formula	symmetry	system	functional	remark	result	experimental value
AlNiRu2	Fm-3m	-1% biaxial strain parallel to (001)	LDA	-	density of states within about 0.2 eV of the Fermi energy 1.137 states/eV per atom; mean magnitude of the group velocity on the Fermi surface 2.769 10⁵ m/s	-
L10 RhTi	-	+2% biaxial strain parallel to (001)	r2SCAN+rVV10	-	density of states within about 0.2 eV of the Fermi energy 1.250 states/eV per atom; mean magnitude of the group velocity on the Fermi surface 3.554 10⁵ m/s; direction-averaged in-plane stress σip (positive for tension) 2.790 GPa	-
LaCoAl6	P4/mmm	-	HSE06	-	density of states within about 0.2 eV of the Fermi energy 0.354 states/eV per atom; GH 55.28 GPa; VRH Young's modulus 138.0 GPa; elastic constant C11 157.1 GPa; elastic constant C12 59.62 GPa; elastic constant C13 55.75 GPa	-
α-Cu4Ti	-	+4.5% biaxial strain parallel to (001)	SCAN	-	density of states within about 0.2 eV of the Fermi energy 0.380 states/eV per atom	-
Al5Co2Ni2Rh	Amm2	+1% biaxial strain parallel to (010)	TM	-	density of states within about 0.2 eV of the Fermi energy 0.544 states/eV per atom	-
infinite-layer SrCuO2	P4/mmm	-	HISS	-	density of states within about 0.2 eV of the Fermi energy 0.135 states/eV per atom	-
Hf4MnRh3	P4/mmm	+2.4% uniaxial strain along [110]	HSE06	-	density of states within about 0.2 eV of the Fermi energy 0.404 states/eV per atom; strain energy 5.637 meV/atom; applied uniaxial stress (σ > 0 for tension) 4.517 GPa	-
Ca2GaPt2Sn3	Cm	1 GPa	PBEsol	-	density of states within about 0.2 eV of the Fermi energy 0.314 states/eV per atom	-
HfTi3CrC5	R3m	-2.25% biaxial strain in the (0001) plane, other dimensions held	PBEsol	-	density of states within about 0.2 eV of the Fermi energy 0.266 states/eV per atom; strain energy 22.13 meV/atom; direction-averaged in-plane stress σip (positive for tension) -16.33 GPa	-
ordered TiCoCuIn0.5Al0.5	P-4m2	-	PBEsol	-	density of states within about 0.2 eV of the Fermi energy 0.901 states/eV per atom	-
LaPbRuSi	P2_1/m	-1% [010] uniaxial strain	mTASK	-	density of states within about 0.2 eV of the Fermi energy 0.351 states/eV per atom	-
Mn3Pt	Pm-3m	spins up-up-down	LDA	-	density of states within about 0.2 eV of the Fermi energy 0.680 states/eV per atom; mean magnitude of the group velocity on the Fermi surface 3.665 10⁵ m/s; DOS spin polarization near EF -11.89 %; maximum atom-resolved spin moment 2.391 μB	Mn3Pt (Pm-3m): ordered moment = 3 μB (for Mn, give or take 0.3, at 77 K, by neutron diffraction, on a powder)
ZrTl6	Fm-3m	-	MS2	doubtful	density of states within about 0.2 eV of the Fermi energy 0.490 states/eV per atom	-
CoPdTi4	P4/mmm	-	SOGGA	-	density of states within about 0.2 eV of the Fermi energy 0.767 states/eV per atom; DOS spin polarization near EF 2.90 %; maximum atom-resolved spin moment 0.493 μB	-
LaNiRuSn2	P4/nmm	-	vdW-DF	-	density of states within about 0.2 eV of the Fermi energy 0.588 states/eV per atom	-
GaNi2Ti	P4/mmm	ε_biax = +1.6% in the (001) plane, all other strains zero	LDA	-	density of states within about 0.2 eV of the Fermi energy 0.839 states/eV per atom; mean magnitude of the group velocity on the Fermi surface 2.446 10⁵ m/s	-